First-principles data

* Ca3Al3Sn2VO14 [P321, No. 150]: HSE06 hybrid DFT calculated direct band gap 3.301 eV
* Kr [Im-3m, No. 229]: MN15 calculated direct band gap 9.468 eV [experiment: Kr (Fm-3m): optical gap 10.17 eV (n=1 exciton in vacuum-ultraviolet absorption)]
* C10H4Cl5NO2S [P-1], -1% uniaxial strain along [001]: BEEF-vdW calculated direct band gap 2.239 eV
* Si2H2Cl4 [P21/c], at 2 GPa: HSE06 hybrid DFT calculated direct band gap 5.705 eV